Calculated properties

With PBEsol+D3(BJ), we obtain for BaSrSbCl (R3m) a calculated band gap of 0.68 eV.
Calculations on Sb2S2Se (R-3m) with HSE06+D3 yield a calculated band gap of 1.02 eV. Experimentally, Sb2S2Se (alloy, Pnma) has a band gap of 1.42 eV (film, optical transmission).
With HSE06, we obtain for rhombohedral PbMgF6 (R-3) a calculated smallest direct gap of 5.590 eV.
With LDA, we obtain for rock-salt tantalum carbide a density of states within about 0.4 eV of the Fermi level of 0.319 states/eV per atom.